AlSc$_2$P$_3$ in No. 187, 10 GPa | LDA | volume per atom 16 Å3/atom
Zr$_3$HfO$_8$ in No. 25, under biaxial strain of +1.6% in the (100) plane | GLLB-SC | theoretical E$_g$^dir 7.326 eV
TiN in No. 194 | PBEsol | volume per atom 11 Å3/atom; vs expt.: TiN (Fm-3m): volume = 9.49 Å³/atom (diffraction)
IrPdGe2 in P21 | PBEsol | density of states within about 0.2 eV of the Fermi energy 0.540 states/eV per atom
InTe, sheet, in the InSe lattice | SCAN | ionisation energy 5.2 eV
PdVSi in No. 189 | PBE (remark: not the ground state) | ΔH$_f$ -0.5 eV per atom
beta-ZnNi in No. 221 | MS2 | density of states within about 0.4 eV of the Fermi energy 0.489 states/eV per atom
AlGaAg$_2$S$_4$ in No. 42 | LDA | theoretical band gap 0.8 eV
GeSiO$_4$ in No. 65, under biaxial strain of +2.4% in the (001) plane | vdW-DF2 | volume per atom 10 Å3/atom
In$_2$TeS in No. 46 | PET-MAD-S 1.6 (machine-learned potential) | ΔH$_f$ -0.5 eV per atom
alpha-quartz SiO2 in P3121, -0.75% biaxial strain in the (0001) plane | PBE+D4 | effective mass of electrons 0.50 m₀; vs expt.: SiO2 (amorphous): electron mass = 0.5 m_e (film, tunnelling effective mass, thermally grown thin oxide, Fowler-Nordheim tunnelling)
Mg2AsCl in R3m | HSE06 | theoretical band gap 0.6 eV